| Crystal | Symmetry | Case | Method | Result | experiment |
|---|---|---|---|---|---|
| cubic Ir3Cu | Pm-3m | - | DFT (PBEsol) | density of states within about 0.4 eV of the Fermi level 1.371 states/eV per atom; shear modulus (Hill average) 127.3 GPa; Young's modulus (Hill average) 337.3 GPa; highest zone-centre vibration of the computed cell 212.6 cm⁻¹; Drude plasma energy (mean over directions) 6.502 eV; resistivity times mean free path, ρλ (mean over directions) 5.085 10⁻¹⁶ Ω m² | - |
| monoclinic GeSi3(001) surface | C2/m | H-terminated 20.0 Å slab | vdW-DF-cx | electron affinity 3.9 eV | - |
| zinc blende ZnS(110) surface | - | 7.6 Å thick film | DFT (PBE) | ionization energy 6.1 eV | ionisation energy = 7.5 eV ((110) face, photoemission) |
| rhombohedral CrCl3 | R-3 | - | DFT-LDA | computed band gap 1.4 eV | optical gap = 1.76 eV (single crystal, low-temperature absorbance) |